{"compound": "Sc2Si4O11", "space_group": "P-1, no. 2", "method": "r2SCAN+rVV10", "remark": "doubtful", "hole mass (harmonic mean over directions) [m_e]": 5.438}
{"compound": "Na2TaVS4", "space_group": "P-62m", "method": "DFT (PBEsol)", "onset of strong absorption (10 per μm) [eV]": 1.301, "reflectance at 589 nm [%]": 39.13, "refractive index at 589 nm": 2.799, "refractive index at 193 nm": 2.043, "extinction coefficient at 193 nm": 1.781}
{"compound": "CuCoBr2I2", "space_group": "P1, no. 1", "method": "DFT-LDA", "remark": "doubtful: it includes the strain energy of another functional's geometry", "formation energy [eV per atom]": -0.4}
{"compound": "TaVMo", "space_group": "Imma, no. 74", "system": "+1.2% shear strain between [010] and [001]", "method": "r2SCAN meta-GGA", "mean distance to the nearest neighbour [Å]": 2.701, "shortest distance from Mo to its first shell of neighbours [Å]": 2.553, "longest distance from Mo to its first shell of neighbours [Å]": 2.575}
{"compound": "Sr2SeI2", "space_group": "R-3m, no. 166", "method": "HSE06+D3", "calculated band gap [eV]": 3.9}
{"compound": "Ir2NiCuAl2", "space_group": "P4mm, no. 99", "method": "DFT (PBEsol)", "formation energy [eV per atom]": -0.5}
{"compound": "MgSc2HfO", "space_group": "P4/mmm, no. 123", "method": "vdW-DF-C09", "remark": "doubtful: it includes the strain energy of another functional's geometry", "formation energy [eV per atom]": -1.3}
{"compound": "Ba2RhZnSe6", "space_group": "Fm-3m, no. 225", "method": "SOGGA11", "remark": "doubtful", "volume [Å³ per atom]": 25}
{"compound": "Sc4PtAu2Ga", "space_group": "R-3m, no. 166", "method": "r2SCAN meta-GGA", "volume [Å³ per atom]": 19}
{"compound": "FeNi5", "space_group": "P4/mmm, no. 123", "system": "+3% biaxial strain in the (001) plane", "method": "EV93", "density of states within about 0.2 eV of the Fermi level [states/eV per atom]": 1.217, "spin polarisation near the Fermi level [%]": -73.29, "largest spin moment on one atom [μB]": 2.704}
{"compound": "NbSeSH", "space_group": "R3m, no. 160", "method": "HSE06+D3", "lattice constant a [Å]": 3.343, "lattice constant c [Å]": 19.37, "density [g/cm³]": 5.447, "mean distance to the nearest neighbour [Å]": 2.232, "shortest distance from S to its first shell of neighbours [Å]": 2.498, "longest distance from S to its first shell of neighbours [Å]": 2.549}
{"compound": "C6F2N4S2", "space_group": "P21/c", "system": "at 6 GPa", "method": "HSE06+D3", "volume [Å³ per atom]": 11}
{"compound": "Ba2InP2", "space_group": "Cmc21, no. 36", "system": "+1% biaxial strain in the (001) plane", "method": "SevenNet-0 (machine-learned potential)", "remark": "doubtful: it relaxed to a cell whose proportions differ from the given one's by over 8%", "energy relative to the unstrained cell [meV/atom]": 1.042, "mean in-plane stress, positive in tension [GPa]": 0.460}
{"compound": "ScTiNi2", "space_group": "P4/mmm, no. 123", "method": "PET-OMat-S (machine-learned potential)", "shear modulus (Hill average) [GPa]": 42.04, "Young's modulus (Hill average) [GPa]": 113.1, "elastic constant C11 [GPa]": 170.0, "elastic constant C12 [GPa]": 100.7, "elastic constant C13 [GPa]": 95.82, "elastic constant C33 [GPa]": 175.7}
{"compound": "TiW4", "space_group": "I4/m, no. 87", "method": "PET-MAD-S 1.6 (machine-learned potential)", "volume [Å³ per atom]": 16}
{"compound": "FeCoSi", "space_group": "P3m1, no. 156", "system": "+1% biaxial strain in the (11-20) plane", "method": "MGGAC", "magnetic moment [μB per atom]": 1.0}
{"compound": "MoPtCo6", "space_group": "P4/mmm", "method": "OFR2", "magnetic moment [μB per atom]": 0.8}
{"compound": "WSi2", "space_group": "Pnma, no. 62", "system": "+1.6% biaxial strain in the (001) plane, other dimensions held", "method": "PET-OMat-S (machine-learned potential)", "energy relative to the unstrained cell [meV/atom]": 9.971, "mean in-plane stress, positive in tension [GPa]": 6.691}
{"compound": "Mg2Ti4CN", "space_group": "P-3m1", "method": "HSE06 hybrid DFT", "density of states within about 0.2 eV of the Fermi level [states/eV per atom]": 0.364}
{"compound": "C14H8Se2", "space_group": "P21/c, no. 14", "method": "r2SCAN+D3(BJ)", "bulk modulus [GPa]": 11}
{"compound": "MgCdCl2", "space_group": "C2/m", "method": "PET-OMat-S (machine-learned potential)", "remark": "doubtful: it includes the strain energy of another functional's geometry", "formation energy [eV per atom]": -1.4}
{"compound": "TiCo4Al3", "space_group": "P4/mmm, no. 123", "system": "+2.4% biaxial strain in the (110) plane", "method": "PET-OMat-S (machine-learned potential)", "volume [Å³ per atom]": 12}
{"compound": "ordered PbPtS0.5Se1.5", "space_group": "P4mm, no. 99", "method": "BEEF-vdW", "remark": "without LO-TO splitting", "highest zone-center phonon [cm⁻¹]": 288}
{"compound": "CSe2", "space_group": "P42/mnm, no. 136", "system": "at 0.5 GPa, started as P41212", "method": "r2SCAN meta-GGA", "remark": "doubtful: it includes the strain energy of another functional's geometry", "enthalpy relative to the Cmce structure [meV/atom]": 12.58}
{"compound": "AlSBr", "space_group": "P21/m, no. 11", "method": "rev-vdW-DF2", "calculated band gap [eV]": 2.9}
{"compound": "KTlInF7", "space_group": "Immm, no. 71", "system": "Imm2 order with 100% unlike pairs", "method": "DFT (PBEsol)", "energy relative to the Amm2 order [meV/atom]": -2.237}
{"compound": "AlB2-type CrB2", "method": "TPSS", "remark": "doubtful", "volume [Å³ per atom]": 8, "observed": "volume = 7.82 Å³/atom (diffraction)"}
{"compound": "ordered Ta1.5Nb0.5Mo", "space_group": "I4/mmm, no. 139", "system": "I4/mmm order with 67% unlike pairs", "method": "DFT (PBEsol)", "volume [Å³ per atom]": 17}
{"compound": "ordered Mg0.125Zn0.875S", "space_group": "I-42m, no. 121", "method": "r2SCAN meta-GGA", "formation energy [eV per atom]": -1.1}
{"compound": "ordered Sr0.2Ca0.8Ag", "space_group": "P4/mmm, no. 123", "system": "-1% biaxial strain in the (001) plane", "method": "optB88-vdW", "calculated band gap [eV]": 0.0}
{"compound": "Ba3NiO4", "space_group": "R-3c, no. 167", "system": "+1% biaxial strain in the (0001) plane, other dimensions held", "method": "rigid-ion Morse (force field)", "energy relative to the unstrained cell [meV/atom]": 1.738, "mean in-plane stress, positive in tension [GPa]": 1.431}
{"compound": "AgYPo2", "space_group": "R-3m, no. 166", "method": "r2SCAN meta-GGA", "lattice constant a [Å]": 4.494, "lattice constant c [Å]": 21.62, "density [g/cm³]": 8.098, "mean distance to the nearest neighbour [Å]": 3.145}